DFT results

## orthorhombic ordered In0.5Ga0.5Sb (100) surface (#31), 4.4 Å thick film
HSE06+D3(BJ) results
ionisation energy: 5.43 eV

## CdCl2 (R-3m), sheet, 1 layer
rev-vdW-DF2 results
ionisation energy: 8.13 eV

## alpha-tin monoxide, 2D sheet, thickness of 4 layers
r²SCAN+rVV10 results
ionisation energy: 4.33 eV
expt.: SnO (P4/nmm): ionisation energy 4.65 eV (film, p-type, measured in air, photoelectron spectroscopy in air)

## 3R-molybdenum disulfide, 2D sheet, thickness of 2 layers
PBE+D3(BJ) results
remark: doubtful
ionisation energy: 5.35 eV
expt.: MoS2 (2H monolayer, P63/mmc): ionisation energy 6.02 eV (monolayer, UPS)